Ba6Fe8S15 (I4/m): theory against experiment

Volume. Calculations give 23.35 Å³/atom with r2SCAN meta-GGA and 22.86 Å³/atom with r²SCAN+rVV10. In the lab it is 23.01 Å³/atom (diffraction).